Sn4OF6 in No. 19 was studied in r2SCAN+SOC, where its r2SCAN gap with the coupling equals 3.38 eV.

Within r2SCAN+SOC, ThTi2O6 in No. 15 is found to have a r2SCAN gap with the coupling of 3.63 eV.

Within r2SCAN+SOC, C13H10NO2P in No. 5 is found to have a r2SCAN gap with the coupling of 3.63 eV.

MgS in No. 186 was studied in r2SCAN+SOC, where its r2SCAN gap with the coupling equals 4.13 eV.

Within r2SCAN+SOC, NaTlCaCl6 in P-31c is found to have a r2SCAN gap with the coupling of 2.83 eV.

Within r2SCAN+SOC, C6H7AuN4 in No. 2 is found to have a r2SCAN gap with the coupling of 3.82 eV.

Na2AgSb in No. 63 was studied in r2SCAN+SOC, where its r2SCAN gap with the coupling equals 0.82 eV.

NaBaB9O15 in No. 161 was studied in r2SCAN+SOC, where its r2SCAN gap with the coupling equals 6.11 eV.

SrGe3Cl8 in No. 8 was studied in r2SCAN+SOC, where its r2SCAN gap with the coupling equals 2.69 eV.

Within r2SCAN+SOC, CaNb2O3(PO4)2 in No. 15 is found to have a r2SCAN gap with the coupling of 3.11 eV.

Within r2SCAN+SOC, LaAsTe in No. 62 is found to have a r2SCAN gap with the coupling of 0.20 eV.

AgScCr2O8·2H2O in No. 2 was studied in r2SCAN+SOC, where its r2SCAN gap with the coupling equals 1.66 eV.

Ba5In2Sb6 in No. 55 was studied in r2SCAN+SOC, where its r2SCAN gap with the coupling equals 0.17 eV.

Within r2SCAN+SOC, C10H7N5O2 in Cc is found to have a r2SCAN gap with the coupling of 1.57 eV.

Mg2RuH4 in Cmcm was studied in r2SCAN+SOC, where its r2SCAN gap with the coupling equals 1.15 eV.

Within r2SCAN+SOC, Li2CaHgCl6 in R3 is found to have a r2SCAN gap with the coupling of 3.30 eV.

CsSb2F7 in No. 15 was studied in r2SCAN+SOC, where its r2SCAN gap with the coupling equals 4.81 eV.

Na2AgCdCl5 in No. 36 was studied in r2SCAN+SOC, where its r2SCAN gap with the coupling equals 3.04 eV.

Within r2SCAN+SOC, zinkosite (ZnSO4) is found to have a r2SCAN gap with the coupling of 4.84 eV.

Rb2B2S7 in No. 15 was studied in r2SCAN+SOC, where its r2SCAN gap with the coupling equals 2.97 eV.

cubic perovskite CsSrF3 was studied in r2SCAN+SOC, where its r2SCAN gap with the coupling equals 7.14 eV.

Within r2SCAN+SOC, CsTlGa2Br8 in No. 148 is found to have a r2SCAN gap with the coupling of 3.68 eV.

Within r2SCAN+SOC, Sr2GaNbO6 in No. 12 is found to have a r2SCAN gap with the coupling of 3.88 eV. As measured, Sr2GaNbO6 (I4/m) has a band gap of 3.8 eV (powder, diffuse reflectance).

K(H2SO4)(HSO4) in No. 14 was studied in r2SCAN+SOC, where its r2SCAN gap with the coupling equals 6.54 eV.